Computed values

Formula & Space group & Case & Method & Result & lab value \\
\hline
ordered AlP$_{0.5}$Sb$_{0.5}$ & No. 46 & - & GGA-PBEsol & density 3.489 g/cm³; average nearest-neighbor distance ⟨d$_{NN}$⟩ 2.455 Å; cell parameter a 8.218 Å; lattice constant b 8.238 Å; unit cell dimension c 11.63 Å & - \\
rubidium tin oxide (Rb$_{4}$SnO$_{4}$) & No. 2 & under uniaxial strain of +1% in the [100] direction & MACE-MPA-0 (machine-learned potential) & V/N 24 Å3/atom & unstrained Rb4SnO4 (P-1): volume = 22.45 Å³/atom (293 K, diffraction) \\